Calculated properties

With hybrid DFT (HSE06), we obtain for Ag$_2$GeHgSe$_3$Te in Cm a computed direct gap E$_g$^dir of 0.39 eV and a computed band gap in the presence of spin-orbit coupling of 0.33 eV.

With hybrid DFT (HSE06), we obtain for the calcium lanthanum aluminum oxide CaLaAlO$_4$ in I4mm a computed direct gap E$_g$^dir of 4.97 eV, a computed band gap in the presence of spin-orbit coupling of 4.58 eV, a ρ$_{calc}$ of 5.33 g/cm^3 and an energy relative to competing phases of 25 meV per atom.

With r2SCAN+rVV10, we obtain for I$_2$Li$_4$O in I4/mmm a computed direct gap E$_g$^dir of 5.22 eV.

With hybrid DFT (HSE06), we obtain for langasite-type Ga$_5$HfLa$_3$O$_{14}$ a computed direct gap E$_g$^dir of 5.61 eV.

With r2SCAN0, we obtain for IrO$_{16}$Si$_7$ in C2 a computed direct gap E$_g$^dir of 4.80 eV, a ρ$_{calc}$ of 2.93 g/cm^3 and an energy relative to competing phases of 114 meV per atom.

As measured, NaTaO3 (Pnma) has a band gap of 3.91 eV. With hybrid DFT (HSE06), we obtain for the sodium tantalum oxide NaTaO$_3$ in Cmcm a computed direct gap E$_g$^dir of 3.96 eV.

Calculations on PbMg2F6 in P-31m with hybrid DFT (HSE06) yield a computed direct gap E$_g$^dir of 6.75 eV and a computed band gap in the presence of spin-orbit coupling of 6.10 eV.

With hybrid DFT (HSE06), we obtain for Na2AgF4 in P21/c a computed direct gap E$_g$^dir of 3.67 eV and a computed band gap in the presence of spin-orbit coupling of 2.95 eV.

Calculations on the silver gallium chromium sulfide AgGaCr$_4$S$_8$ in F-43m with hybrid DFT (HSE06) yield a computed direct gap E$_g$^dir of 1.81 eV.

Calculations on high-temperature BaGeO$_3$ with hybrid DFT (HSE06) yield a computed direct gap E$_g$^dir of 5.57 eV.

With hybrid DFT (HSE06), we obtain for Sr2TmBiO6 in P21/c (remark: 4f levels left out) a computed direct gap E$_g$^dir of 4.00 eV and a computed band gap in the presence of spin-orbit coupling of 3.80 eV.

When GaS (3-layer polytype, R-3m) is measured, the band gap is 2.55 eV (film, room-temperature photoluminescence). Calculations on the gallium sulfide GaS in R-3m with hybrid DFT (HSE06) yield a computed direct gap E$_g$^dir of 2.40 eV.